When TiMoCN in P3m1 is calculated with DFT (LDA), the density is 7.368 g/cc, the mean nearest-neighbor separation is 2.119 Å, the unit-cell edge length a is 2.891 Å, the c-axis lattice parameter is 5.287 Å and the Ti-site bond length averaged over the 6 nearest neighbours is 2.139 Å.
When CaBaTi<sub>2</sub>O<sub>6</sub> (calcium barium titanium oxide) in P4/mmm is calculated with DFT-PBE, the density is 4.952 g/cc, the mean nearest-neighbor separation is 2.120 Å, the unit-cell edge length a is 3.958 Å, the c-axis lattice parameter is 7.901 Å and the Ba-site bond length averaged over the 12 nearest neighbours is 2.850 Å.
When Ba2LaNi3O7 in Pmmm is calculated with DFT-PBE, the density is 6.506 g/cc, the mean nearest-neighbor separation is 2.117 Å, the unit-cell edge length a is 3.881 Å, the b is 3.915 Å, the c-axis lattice parameter is 11.78 Å and the average distance from the Ni site to its first coordination shell is 1.974 Å.
When AgBiSCl2 in Cmcm is calculated with r2SCAN+D3(BJ), the density is 5.888 g/cc, the mean nearest-neighbor separation is 2.641 Å, the unit-cell edge length a is 3.987 Å, the b is 13.62 Å, the c-axis lattice parameter is 8.722 Å and the Ag-site bond length averaged over the 2 nearest neighbours is 2.443 Å. Experiment gives it a = 3.971, b = 13.712, c = 8.824 Å (orthorhombic Cmcm, X-ray diffraction, on the paper's own axes).
We ran DFT-PBE on hafnium titanate in R-3m and found that its density is 7.903 g/cc, its mean nearest-neighbor separation is 2.112 Å, its unit-cell edge length a is 3.528 Å, its c-axis lattice parameter is 16.98 Å and its Ti-site bond length averaged over the 8 nearest neighbours is 2.121 Å. Measurements on HfTiO4 (Pbcn) find a density of 7.21 g/cm³.
When Ni2CuSn in Fm-3m is calculated with DFT-PBE, the density is 9.252 g/cc, the mean nearest-neighbor separation is 2.595 Å, the unit-cell edge length a is 5.992 Å and the Cu-site bond length averaged over the 8 nearest neighbours is 2.595 Å. In experiments on it, a = 5.934 Å (D0_3).
We ran DFT-PBEsol on vanadium diboride in P6<sub>3</sub>/mmc and found that its density is 4.912 g/cc, its mean nearest-neighbor separation is 1.868 Å, its unit-cell edge length a is 2.921 Å, its c-axis lattice parameter is 13.28 Å and its V-site bond length averaged over the 10 nearest neighbours is 2.246 Å. Experimentally, VB2 (AlB2 type, P6/mmm) has a density of 5.1 g/cm³ (X-ray density).
When SnCd<sub>3</sub>Br<sub>8</sub> (tin cadmium bromide) in P-6m2 is calculated with rev-vdW-DF2, the density is 4.695 g/cc, the mean nearest-neighbor separation is 2.878 Å, the unit-cell edge length a is 3.899 Å, the c-axis lattice parameter is 29.43 Å and the Cd-site bond length averaged over the 6 nearest neighbours is 2.842 Å.
When Lu<sub>2</sub>YAlO<sub>6</sub> (lutetium yttrium aluminum oxide) in I4/m is calculated with DFT-PBEsol, the density is 7.909 g/cc, the mean nearest-neighbor separation is 1.986 Å, the unit-cell edge length a is 5.518 Å, the c-axis lattice parameter is 7.750 Å and the Y-site bond length averaged over the 6 nearest neighbours is 2.155 Å.
When the Mo-Co compound MoCo in P4/mmm is calculated with DFT-PBEsol, the density is 10.29 g/cc, the mean nearest-neighbor separation is 2.600 Å, the unit-cell edge length a is 2.615 Å, the c-axis lattice parameter is 3.656 Å and the Co-site bond length averaged over the 12 nearest neighbours is 2.605 Å.
When ErReNi4 in F-43m is calculated with DFT-PBEsol (remark: doubtful), the density is 12.69 g/cc, the mean nearest-neighbor separation is 2.513 Å, the unit-cell edge length a is 6.753 Å and the Ni-site bond length averaged over the 6 nearest neighbours is 2.388 Å.
We ran DFT-r2SCAN on NaInTe2 in I4/mcm and found that its density is 5.138 g/cc, its mean nearest-neighbor separation is 3.010 Å, its unit-cell edge length a is 8.371 Å, its c-axis lattice parameter is 7.251 Å and its Na-site bond length averaged over the 10 nearest neighbours is 3.572 Å. Measurements on it find a = 8.33 Å.